isotropic Eliashberg theory in r2SCAN run on ZrNbCN [P4/mmm], spin-orbit: if heavy finished: superconducting temperature by isotropic Eliashberg theory = 15.8 K
isotropic Eliashberg theory in r2SCAN run on Ti2Nb3B2 [Pmmn], spin-orbit: if heavy finished: superconducting temperature by isotropic Eliashberg theory = 7.5 K
isotropic Eliashberg theory in PBEsol run on HfNb6Mo5 [P3m1] finished: superconducting temperature by isotropic Eliashberg theory = 1.3 K
isotropic Eliashberg theory in r2SCAN run on Hf8C2O [C2/m] finished: superconducting temperature by isotropic Eliashberg theory = 0.0 K
Eliashberg theory (on r2SCAN's linear response, with PBEsol's spin-orbit correction) run on Ti5NbTe2 [P-4m2], spin-orbit: if heavy finished: superconducting temperature by isotropic Eliashberg theory = 9.3 K, superconducting temperature by anisotropic Eliashberg theory in r2SCAN, with any correction for spin-orbit coupling = 9.7 K, electron-phonon coupling λ = 0.90, logarithmic mean energy of the phonons that couple in r2SCAN, with any correction for spin-orbit coupling = 16.8 meV, Sommerfeld coefficient γ in r2SCAN, with any correction for spin-orbit coupling = 40.66 mJ/(mol K²), London penetration depth without defects in r2SCAN, with any correction for spin-orbit coupling = 76 nm
isotropic Eliashberg theory in r2SCAN run on ZrTi2O [Cmmm], spin-orbit: if heavy finished: superconducting temperature by isotropic Eliashberg theory = 0.0 K
isotropic Eliashberg theory in r2SCAN run on CrB-type VB, spin-orbit: if heavy finished: superconducting temperature by isotropic Eliashberg theory = 0.0 K
isotropic Eliashberg theory in r2SCAN run on ScTc2 [Fd-3m] finished: superconducting temperature by isotropic Eliashberg theory = 13.1 K; vs experimental value: ScTc2 (P63/mmc): superconducting temperature = 10.9 K
isotropic Eliashberg theory in PBEsol run on Zr2Nb2In [P4/nmm] finished: superconducting temperature by isotropic Eliashberg theory = 7.2 K
Eliashberg theory (on r2SCAN's linear response, with PBEsol's spin-orbit correction) run on La2Rh5PtB4 [Pmmm], spin-orbit: if heavy finished: superconducting temperature by isotropic Eliashberg theory = 1.6 K, superconducting temperature by anisotropic Eliashberg theory in r2SCAN, with any correction for spin-orbit coupling = 2.4 K, electron-phonon coupling λ = 0.55, logarithmic mean energy of the phonons that couple in r2SCAN, with any correction for spin-orbit coupling = 14.7 meV, Sommerfeld coefficient γ in r2SCAN, with any correction for spin-orbit coupling = 13.30 mJ/(mol K²), London penetration depth without defects in r2SCAN, with any correction for spin-orbit coupling = 52 nm
isotropic Eliashberg theory in r2SCAN run on Ru5Si3 [Pbam], spin-orbit: if heavy finished: superconducting temperature by isotropic Eliashberg theory = 4.7 K
isotropic Eliashberg theory in r2SCAN run on Nb2RuB2 [P4/mnc] finished: superconducting temperature by isotropic Eliashberg theory = 4.1 K